Computed values

Within GGA-PBEsol, the (11-20) surface plane of Ga2Al3AsSb4 (R3m, no. 160) (4.3 Å slab) is found to have an ionisation energy of 5.11 eV. Within GGA-PBE, the (100) surface plane of CoFe (Cmmm, no. 65) (6.9 Å slab) is found to have a work function of 3.62 eV. A neutral vacancy on the In sublattice (site 3 of 4) in Sc3In4GaBAl3N12 (P3, no. 143) (24 atoms per supercell, pure elements as reference) was studied in SevenNet-l3i5 (machine-learned potential), where its formation energy equals 5.56 eV. ScAl2InN4 (R-3m, no. 166) was studied in MACE-MPA-0 (machine-learned potential), where its mixing energy relative to Sc3InN4 and Al3InN4 in the R-3m structure equals 33.67 meV per atom. Within revPBE, RhCo3 (P-6m2, no. 187) is found to have a net magnetization of 1.45 μ_B/atom. Within GGA-PBEsol, PdNi3 (Pmmm, no. 47) is found to have a bulk modulus B0 of 216 GPa. Mo at the Nb position (site 2 of 2) in LaYNb2O8 (C2, no. 5) (on 1 of 4 sublattice sites) was studied in AM05, where its net spin magnetic moment per cell equals 1 μ_B and its largest on-site spin moment equals 0.407 μ_B. Within GGA-PBEsol, neutral Ga on the As site (site 2 of 2) in Ga3P2As (Cm, no. 8) (36-site supercell) is found to have a theoretical widest DOS gap near the Fermi level EF of 0.465 eV and a theoretical E_gap (HOMO-LUMO) of 0.000 eV. CsKGe2I6 (R3m, no. 160) was studied in GGA-PBEsol, where its mh* (harmonic average over directions) equals 0.101 mₑ and its max. Γ phonon freq. (computed cell) equals 163.5 cm-1. RuGeO4 (Cmmm, no. 65) was studied in SevenNet-l3i5 (machine-learned potential) (remark: without LO-TO splitting), where its highest phonon wavenumber at q = 0 (without LO–TO splitting) equals 699 cm-1. B20 cobalt monosilicide was studied in CHGNet 0.3.0 (machine-learned potential), where its atomic volume equals 10.9 Å3/atom. PdNi2 (P-3m1) was studied in GGA-PBE, where its enthalpy of formation equals 0.07 eV per atom. Sr3La4 (Cm) was studied in GGA-PBEsol, where its electronic DOS in a window of about ±0.4 eV centered on the Fermi energy equals 1.554 states/eV per atom. Within GGA-PBE, a neutral vacancy on the N sublattice (site 4 of 4) in GeSi2N4 (Cc, no. 9) (28-site supercell) is found to have a net spin magnetic moment per cell of 0.999 μ_B and a largest on-site spin moment of 0.135 μ_B. A neutral O interstitial in In2O3 (Pbca) (40-atom cell) was studied in r²SCAN, where its theoretical widest DOS gap near the Fermi level EF equals 1.265 eV and its theoretical E_gap (HOMO-LUMO) equals 1.265 eV. Measurements on In2O3 (Ia-3) find an optical gap of 3.75 eV (direct, undoped). Within LDA, a sheet of ZrSSe (P-3m1) (4 layers) is found to have an ionisation energy of 5.84 eV. Ga4Al3N4P3 (Cm, no. 8) was studied in PET-MAD-S 1.6+D3(BJ) (machine-learned potential), where its G_VRH equals 78.33 GPa, its polycrystalline Young's modulus (Hill) equals 197.3 GPa, its Poisson's ratio (Hill) equals 0.259 and its theoretical Vickers hardness (Hv, empirical model) equals 11.83 GPa. Within r²SCAN, CoNiSi4 (P4/mmm, no. 123) is found to have a G_VRH of 96.46 GPa, a polycrystalline Young's modulus (Hill) of 247.3 GPa and a mixing energy relative to NiSi2 and CoSi2 in the Fm-3m structure of -49.91 meV per atom. An isolated sheet of Bi2Sb2STe5 (Pm, no. 6) (3L) was studied in PBE+D3 (remark: doubtful), where its ionisation energy equals 5.24 eV. Within rev-vdW-DF2, Sn3SSe5 (P31m, no. 157) is found to have a theoretical widest DOS gap near the Fermi level EF of 0.435 eV and a theoretical E_gap (HOMO-LUMO) of 0.435 eV. In experiments on Sn3SSe5 (alloy, P-3m1), the optical gap is 1.41 eV (300 K, piezoreflectance). The (11-20) surface plane of MnVC2 (P-6m2, no. 187) (8.0 Å slab) was studied in GGA-PBEsol (remark: doubtful), where its electronic DOS in a window of about ±0.2 eV centered on the Fermi energy equals 0.609 states/eV per atom. Within LDA, an isolated sheet of In2GaSb3Te9 (remark: doubtful: the cell and its end members may not have kept one structure) is found to have an enthalpy of mixing from the two-dimensional end members InSbTe3 and GaSbTe3 of the same structure type of 0.191 meV per atom. Within PBE+D3(BJ), an isolated sheet of WReSe4 (Cm, no. 8) (2L) is found to have a mean distance to the closest neighbouring atom of 2.515 angstrom, a vertical height h between the lowest and highest atoms of 10.03 angstrom and an average interlayer spacing of 6.444 angstrom. Within GGA-PBE, Sb at the W position in a sheet of tungsten telluride (on 1 of 12 sublattice sites) (remark: doubtful) is found to have a net spin magnetic moment per cell of 1 μ_B.